Simulation summary

compound & space group & theory & remark & result & lab value \\
\hline
chalcopyrite AgAlS2 & I-42d & PBEsol & - & calculated density 3.983 g/cm^3; mean nearest-neighbour (NN) spacing 2.327 Å; lattice parameter along the a axis 5.632 Å; c-axis length 10.46 Å; average nearest-neighbor distance around S (CN = 4) 2.388 Å & density = 3.94 g/cm³ (chalcopyrite), a = 5.695, c = 10.26 Å \\
Cu3TaSe2S2 & Cmm2 & PBEsol & - & calculated density 5.870 g/cm^3; mean nearest-neighbour (NN) spacing 2.343 Å; lattice parameter along the a axis 7.675 Å; b lattice parameter 7.937 Å; c-axis length 5.514 Å; average nearest-neighbor distance around S (CN = 4) 2.313 Å & - \\
AlBP$_{2}$ & P-4m2 & PBEsol & - & calculated density 2.637 g/cm^3; mean nearest-neighbour (NN) spacing 2.110 Å; average nearest-neighbor distance around B (CN = 4) 2.043 Å; average nearest-neighbor distance around Al (CN = 4) 2.313 Å & - \\
LiAg3Se2 & C2/m & PBEsol & - & calculated density 6.785 g/cm^3; mean nearest-neighbour (NN) spacing 2.619 Å; lattice parameter along the a axis 15.33 Å; b lattice parameter 4.140 Å; c-axis length 8.688 Å; conventional-cell β 119.8 ° & - \\
Mn6AlGaC2 & Fm-3m & PBE & - & calculated density 6.753 g/cm^3; mean nearest-neighbour (NN) spacing 2.064 Å; lattice parameter along the a axis 7.623 Å; average nearest-neighbor distance around Al (CN = 12) 2.695 Å; average nearest-neighbor distance around Ga (CN = 12) 2.695 Å & - \\
ordered In$_{0.5}$Ga$_{0.5}$AlO$_{3}$ & Cm & PBE & - & calculated density 4.973 g/cm^3; mean nearest-neighbour (NN) spacing 1.867 Å; lattice parameter along the a axis 12.51 Å; b lattice parameter 3.102 Å; c-axis length 5.901 Å; conventional-cell β 102.8 ° & - \\
ordered SrZr$_{0.5}$Ti$_{0.5}$O$_{3}$ & Fm-3m & LDA & - & calculated density 5.407 g/cm^3; mean nearest-neighbour (NN) spacing 2.119 Å; lattice parameter along the a axis 7.959 Å; average nearest-neighbor distance around Ti (CN = 6) 1.930 Å; average nearest-neighbor distance around Zr (CN = 6) 2.049 Å & - \\
CdHg3Sb4S8Cl4 & Pm & PBE & - & calculated density 5.282 g/cm^3; mean nearest-neighbour (NN) spacing 2.547 Å; lattice parameter along the a axis 8.997 Å; b lattice parameter 4.055 Å; c-axis length 13.78 Å; conventional-cell β 90.10 ° & - \\
LaLu3N4 & Pm-3m & LDA & - & calculated density 10.64 g/cm^3; mean nearest-neighbour (NN) spacing 2.413 Å; lattice parameter along the a axis 4.825 Å; average nearest-neighbor distance around Lu (CN = 6) 2.413 Å; average nearest-neighbor distance around La (CN = 6) 2.413 Å & - \\
Zr$_{2}$PbSrO$_{6}$ & P4mm & PBE & - & calculated density 6.423 g/cm^3; mean nearest-neighbour (NN) spacing 2.165 Å; lattice parameter along the a axis 5.889 Å; c-axis length 4.274 Å; average nearest-neighbor distance around Zr (CN = 5) 2.079 Å & - \\
ordered Al$_{0.75}$Ga$_{0.25}$P$_{0.5}$As$_{0.5}$ & Pm & PBEsol & - & calculated density 3.490 g/cm^3; mean nearest-neighbour (NN) spacing 2.386 Å; lattice parameter along the a axis 5.561 Å; b lattice parameter 3.938 Å; c-axis length 7.874 Å; conventional-cell β 90.03 ° & - \\
Al$_{6}$InYO$_{12}$ & P1 & PBE & - & calculated density 4.171 g/cm^3; mean nearest-neighbour (NN) spacing 1.837 Å; lattice parameter along the a axis 6.182 Å; b lattice parameter 6.414 Å; c-axis length 6.665 Å; average nearest-neighbor distance around In (CN = 6) 2.171 Å & - \\
Zn$_{3}$Pd$_{2}$Ni$_{2}$La$_{2}$Ge$_{3}$ & P-3m1 & PBEsol & - & calculated density 8.285 g/cm^3; mean nearest-neighbour (NN) spacing 2.648 Å; lattice parameter along the a axis 5.343 Å; c-axis length 8.286 Å; average nearest-neighbor distance around Pd (CN = 6) 2.583 Å; average nearest-neighbor distance around Ni (CN = 6) 2.583 Å & - \\
Pb$_{3}$Mg$_{4}$Ba$_{2}$Sb & P-4m2 & PBEsol & - & calculated density 6.259 g/cm^3; mean nearest-neighbour (NN) spacing 3.057 Å; lattice parameter along the a axis 4.981 Å; c-axis length 11.93 Å; average nearest-neighbor distance around Pb (CN = 4) 2.928 Å; average nearest-neighbor distance around Sb (CN = 4) 2.930 Å & - \\
ordered In$_{1.5}$Ga$_{0.5}$Se$_{3}$ & R3 & PBE & - & calculated density 5.757 g/cm^3; mean nearest-neighbour (NN) spacing 2.668 Å; lattice parameter along the a axis 6.909 Å; c-axis length 18.59 Å; average nearest-neighbor distance around Se (CN = 4) 2.766 Å & In1.5Ga0.5Se3 (alloy, β-In2Se3 type): density = 5.42 g/cm³ (X-ray density) \\
BeMg$_{3}$O$_{4}$ & Cm & PBE & - & calculated density 2.803 g/cm^3; mean nearest-neighbour (NN) spacing 1.821 Å; lattice parameter along the a axis 11.18 Å; b lattice parameter 3.206 Å; c-axis length 5.500 Å; conventional-cell β 118.7 ° & - \\
alpha-Ga2O3 & R-3c & PBE & - & calculated density 6.160 g/cm^3; mean nearest-neighbour (NN) spacing 1.955 Å; lattice parameter along the a axis 5.066 Å; c-axis length 13.64 Å; average nearest-neighbor distance around Ga (CN = 6) 2.032 Å & density = 6.4762 g/cm³ (α (corundum type), 297 K, X-ray density), a = 4.979, c = 13.429 Å (α (corundum type), 297 K, X-ray diffraction) \\
In$_{6}$P$_{4}$SbAs & Pm & PBEsol & - & calculated density 5.123 g/cm^3; mean nearest-neighbour (NN) spacing 2.573 Å; lattice parameter along the a axis 7.378 Å; b lattice parameter 4.252 Å; c-axis length 10.43 Å; conventional-cell β 90.03 ° & - \\
ordered Ba$_{0.5}$Sr$_{0.5}$Hf$_{0.5}$Ti$_{0.5}$O$_{3}$ & Pmm2 & PBE & - & calculated density 6.606 g/cm^3; mean nearest-neighbour (NN) spacing 2.123 Å; lattice parameter along the a axis 5.735 Å; b lattice parameter 5.740 Å; c-axis length 4.179 Å; average nearest-neighbor distance around Ti (CN = 6) 2.019 Å & - \\
AlMnSc$_{2}$C & P4/mmm & r²SCAN & - & calculated density 3.993 g/cm^3; mean nearest-neighbour (NN) spacing 2.235 Å; average nearest-neighbor distance around Mn (CN = 2) 1.848 Å; average nearest-neighbor distance around Sc (CN = 2) 2.274 Å & - \\
PbCd5SeS4Te & Cm & PBEsol & - & calculated density 5.519 g/cm^3; mean nearest-neighbour (NN) spacing 2.575 Å; lattice parameter along the a axis 14.51 Å; b lattice parameter 4.299 Å; c-axis length 12.23 Å; conventional-cell β 119.5 ° & - \\
Zn$_{5}$Ni$_{5}$Cd$_{2}$ & P-3m1 & PBEsol & - & calculated density 8.432 g/cm^3; mean nearest-neighbour (NN) spacing 2.494 Å; lattice parameter along the a axis 4.822 Å; c-axis length 8.265 Å; average nearest-neighbor distance around Cd (CN = 19) 3.076 Å & - \\
Al1 As2 Ga1 In4 P4 & Cm & PBE & - & calculated density 4.518 g/cm^3; mean nearest-neighbour (NN) spacing 2.483 Å; lattice parameter along the a axis 18.12 Å; b lattice parameter 4.155 Å; c-axis length 8.321 Å; conventional-cell β 103.2 ° & - \\
ordered Mg$_{0.5}$Hg$_{0.5}$In$_{2}$S$_{4}$ & F-43m & PBEsol & - & calculated density 4.935 g/cm^3; mean nearest-neighbour (NN) spacing 2.535 Å; lattice parameter along the a axis 10.82 Å; average nearest-neighbor distance around Hg (CN = 4) 2.526 Å; average nearest-neighbor distance around Mg (CN = 4) 2.481 Å & - \\
ordered Cs$_{0.5}$Rb$_{0.5}$Sb$_{2}$S$_{4}$ & P1 & PBE & - & calculated density 3.691 g/cm^3; mean nearest-neighbour (NN) spacing 2.547 Å; lattice parameter along the a axis 6.713 Å; b lattice parameter 6.961 Å; c-axis length 9.656 Å; average nearest-neighbor distance around Cs (CN = 9) 3.671 Å & - \\
SnTiBa$_{2}$O$_{6}$ & Fm-3m & PBE & - & calculated density 6.427 g/cm^3; mean nearest-neighbour (NN) spacing 2.193 Å; lattice parameter along the a axis 8.219 Å; average nearest-neighbor distance around Ba (CN = 12) 2.906 Å & - \\
ordered PbTe$_{0.5}$Se$_{0.5}$ & P4/mmm & rev-vdW-DF2 & - & calculated density 8.027 g/cm^3; mean nearest-neighbour (NN) spacing 3.178 Å; average nearest-neighbor distance around Se (CN = 6) 3.179 Å; average nearest-neighbor distance around Te (CN = 6) 3.179 Å & - \\
CrAg$_{3}$O$_{4}$Br & P4/nmm & LDA & - & calculated density 6.333 g/cm^3; mean nearest-neighbour (NN) spacing 2.009 Å; lattice parameter along the a axis 7.189 Å; c-axis length 5.271 Å; average nearest-neighbor distance around Br (CN = 6) 2.667 Å & - \\
Nb$_{2}$RuVO$_{8}$ & Immm & PBEsol & doubtful & calculated density 5.914 g/cm^3; mean nearest-neighbour (NN) spacing 1.973 Å; lattice parameter along the a axis 5.903 Å; b lattice parameter 6.637 Å; c-axis length 6.677 Å; average nearest-neighbor distance around Ru (CN = 6) 2.017 Å & - \\
MgZnCdO3 & Cm & r²SCAN & - & calculated density 5.253 g/cm^3; mean nearest-neighbour (NN) spacing 2.004 Å; lattice parameter along the a axis 17.38 Å; b lattice parameter 3.316 Å; c-axis length 5.805 Å; conventional-cell β 109.0 ° & - \\
Na2NiF6 & Fm-3m & r²SCAN & - & calculated density 3.499 g/cm^3; mean nearest-neighbour (NN) spacing 1.966 Å; lattice parameter along the a axis 7.459 Å; average nearest-neighbor distance around Na (CN = 12) 2.639 Å & - \\
Bi$_{3}$Li$_{2}$NaS$_{6}$ & C2/m & PBE & - & calculated density 5.214 g/cm^3; mean nearest-neighbour (NN) spacing 2.776 Å; lattice parameter along the a axis 6.965 Å; b lattice parameter 12.04 Å; c-axis length 6.907 Å; conventional-cell β 109.7 ° & - \\